First-principles data

TiAgAl2 intermetallic (P4mm) was studied in PBEsol+DMFT, where its calculated energy gap equals 0.00 eV.
Within PBE0+SOC, Cd4Pb2SSe5 (P3m1) is found to have a calculated energy gap of 1.92 eV.
Y2In2Se5S (Cm) (uniaxial strain ∥ [001]: -4.5%, transverse dimensions constant) was studied in r2SCAN+D3(BJ)-ATM, where its calculated energy gap equals 0.85 eV.
In the lab, WB (Cmcm) shows a band gap of 0 eV (a metal, no gap). β-WB was studied in optB88-vdW, where its calculated energy gap equals 0.00 eV.
Within HSE06, ilmenite-type ZnSiO3 is found to have a calculated energy gap of 5.96 eV.
Ga2Al2P3Sb (C2) (constrained to the Ga2Al2As3Sb lattice) was studied in HSE06, where its calculated energy gap equals 1.67 eV.
Sn3As4 (tin arsenide) (P-43m) was studied in r2SCAN0, where its calculated energy gap equals 1.77 eV.
Ac2SeSBr2 (P-4m2) (+1% biaxial strain in the (001) plane) was studied in HSE06, where its calculated energy gap equals 3.86 eV.
Within HSE06, Ti4WGa3 intermetallic (P4/mmm) is found to have a calculated energy gap of 0.00 eV.
Experimentally, unstrained BaAg2SiSe4 (tetragonal, I-42m) has a band gap of 1.83 eV. BaAg2SiSe4 (I-42m) (biaxially strained by +1.5% in the (001) plane, cell otherwise fixed) was studied in MS-B86bl, where its calculated energy gap equals 0.46 eV.
B4PAs2Sb (Pmm2) was studied in r2SCAN, where its calculated energy gap equals 0.71 eV.
Within r2SCAN+D3(BJ), BeAg2SnSe4 (beryllium silver tin selenide) (I-4) is found to have a calculated energy gap of 0.91 eV.